Calculated properties

compound  space group  theory  result  experiment
Ba3Rh2In  P21/c  DFT-r2SCAN  Fermi-level density of states 0.47 per eV per atom  -
V3SbO9  Cc  DFT-r2SCAN  CBM effective mass 2.00 m₀  -
apatite-type Mn3Ba5O12Cl  -  r2SCAN+U  stiffness matrix element C11 93.2 GPa; stiffness matrix element C12 38.3 GPa; stiffness matrix element C13 45.8 GPa; stiffness matrix element C33 118 GPa; stiffness matrix element C44 28.9 GPa  -
RuPt2Al4  R-3m  DFT-r2SCAN  B_0 180 GPa  -
Mg5Ce4Ge6  Cmc21, orthorhombic  DFT-r2SCAN  net magnetic moment μ 0.00 μB per atom  -
CuIr3Y2  R-3m, rhombohedral  DFT-r2SCAN  Y 4d electron count per atom (filled states) 2.2; occupied Y 4d band center relative to the Fermi level -2.90 eV; Ir 5d electron count per atom (filled states) 8.0; occupied Ir 5d band center relative to the Fermi level -2.89 eV; Cu 3d electron count per atom (filled states) 9.6; occupied Cu 3d band center relative to the Fermi level -3.39 eV  -
NpAlAcO6  P312, trigonal  r2SCAN+U  cell volume per atom 14.5 Å³/atom  -
Sn3Rh7B2  Cmmm, orthorhombic  DFT-r2SCAN  free-carrier plasma energy without interband screening 2.16 eV; smallest eigenvalue of the unscreened plasma frequency tensor 1.48 eV; energy of the lowest-lying plasmon 15.17 eV; quasi-static Q_LSPR (−ε_1/ε_2) at 633 nm 0.12; solar-weighted absorptance of an optically thick sample 43 %; fraction of daylight transmitted by a 10-nm-thick film 22 %  -
ZnLa2Sb  Amm2, orthorhombic  r2SCAN+rVV10  zz component of the Zn electric-field-gradient tensor in its principal axis system 2.61 ×10²¹ V/m²; Zn-site field-gradient asymmetry parameter 0.44; magnitude of the Zn quadrupole coupling constant 7.70 MHz; highest Zn NQR frequency 2.23 MHz; zz component of the Sb electric-field-gradient tensor in its principal axis system -8.08 ×10²¹ V/m²; Sb-site field-gradient asymmetry parameter 0.20  -
GdPd3  Pm-3m  DFT-r2SCAN  cell volume per atom 17.4 Å³/atom  volume 16.98 Å³/atom (diffraction)
NiTaSe3  Ama2, orthorhombic  r2SCAN+rVV10  zz component of the Ni electric-field-gradient tensor in its principal axis system -3.67 ×10²¹ V/m²; Ni-site field-gradient asymmetry parameter 0.35; magnitude of the Ni quadrupole coupling constant 14.4 MHz; highest Ni NQR frequency 7.34 MHz; zz component of the Ta electric-field-gradient tensor in its principal axis system 9.17 ×10²¹ V/m²; Ta-site field-gradient asymmetry parameter 0.68  -
PbNiLu  P-62m, hexagonal  DFT-r2SCAN  average QTAIM charge of Lu 1.56 e; average QTAIM charge of Ni -0.92 e; average QTAIM charge of Pb -0.63 e  -
Au2FeLa5  Pbam, orthorhombic  DFT-r2SCAN  nearest-neighbour La–Fe distance 2.45 angstrom; nearest-neighbour La–Au distance 3.12 angstrom  -
Sn4Ag3PtSr2  P-4m2, tetragonal  DFT-r2SCAN  Pt 5d electron count per atom (filled states) 9.2; occupied Pt 5d band center relative to the Fermi level -3.15 eV; Ag 4d electron count per atom (filled states) 9.8; occupied Ag 4d band center relative to the Fermi level -5.36 eV; Sn 5s electron count per atom (filled states) 1.6; occupied Sn 5s band center relative to the Fermi level -7.45 eV  -
AcOAt  P4/nmm, tetragonal  r2SCAN+rVV10  cell volume per atom 29.6 Å³/atom  -
MgCsPO4  P21/c, monoclinic  DFT-r2SCAN  Pugh ratio (K/G) 2.40; longitudinal wave velocity 4.26 km s⁻¹; shear wave velocity 2.20 km s⁻¹; v_m 2.47 km s⁻¹; characteristic Debye temperature Θ 285 K; amorphous limit of the lattice thermal conductivity 0.73 W/(m K)  -